tetragonal Ag$_{3}$CuIn$_{4}$Te$_{8}$ (space group No. 81) by PET-OMat-S+D3(BJ) (machine-learned potential) → atomic volume 32.5 Å^3/atom
Sn3S (space group Pmm2) by r²SCAN (remark: doubtful: the k-mesh, or the interpolation on it, may be too coarse) → electronic DOS in a window of about ±0.2 eV centered on the Fermi energy 0.336 states/eV per atom, mean carrier speed at the Fermi energy 8.237 10⁵ m/s
tetragonal Zn$_{2}$HfSe$_{4}$ (space group No. 121) by HSE06 → computed E$_{g}$ (direct) 2.752 eV
GaAlPAs (space group Pmm2), -2% biaxial strain in the (001) plane by GGA-PBEsol → maximum distance from As to its first-shell neighbors 2.424 Å, out-of-plane strain ε$_{⊥}$ for the (001) orientation 1.889 %
rhombohedral BaLa$_{2}$Cu (space group No. 166) by vdW-DF-cx → formation energy from the elements 0.17 eV atom⁻¹
monoclinic C$_{8}$H$_{6}$S$_{2}$ (space group No. 14), +1.5% [001] uniaxial strain by DD-r²SCANH → computed E$_{g}$ 4.72 eV
cubic Pt (platinum) (space group No. 225) by GGA-PBEsol → C$_{44}$ 78.45 GPa, ν (Hill average) 0.393, polycrystalline longitudinal elastic wave velocity v$_{l}$ 4.156 km s⁻¹, v$_{t}$ (polycrystal) 1.742 km s⁻¹, Θ$_{D}$ (elastic) 237.6 K; vs measured: C44 = 73.4 GPa (single crystal, 300 K, inelastic X-ray scattering), Poisson's ratio = 0.38 (polycrystal, 295 K), longitudinal speed of sound = 3.96 km/s (polycrystal, 293 K), transverse speed of sound = 1.67 km/s (polycrystal, 293 K), Debye temperature = 225 K (average value)
ZnPd2In (space group Fm-3m) by GGA-PBEsol → formation energy from the elements -0.52 eV atom⁻¹
tetragonal SnSi$_{3}$ (space group No. 115) by SCAN+rVV10 → atomic volume 23.2 Å^3/atom
Ti3Cu4 (space group I4/mmm), -0.8% uniaxial strain along [001] by SevenNet-l3i5 (machine-learned potential) → strain energy 0.360 meV/atom, stress along the uniaxial loading direction (positive for tension) -1.050 GPa
Li2Si3O7 (space group Pbcm), -0.8% uniaxial strain along [100] by HSE06 → atomic volume 12.0 Å^3/atom; vs measured: unstrained Li2Si3O7 (Pbcm): volume = 11.95 Å³/atom (298 K, diffraction)
tetragonal Mn$_{5}$Ni (space group No. 123) by GGA-PBEsol (remark: doubtful) → electronic DOS in a window of about ±0.2 eV centered on the Fermi energy 1.377 states/eV per atom, spin polarization around the Fermi energy 14.50 %, largest local spin magnetic moment μ$_{spin}$ 0.956 Bohr magnetons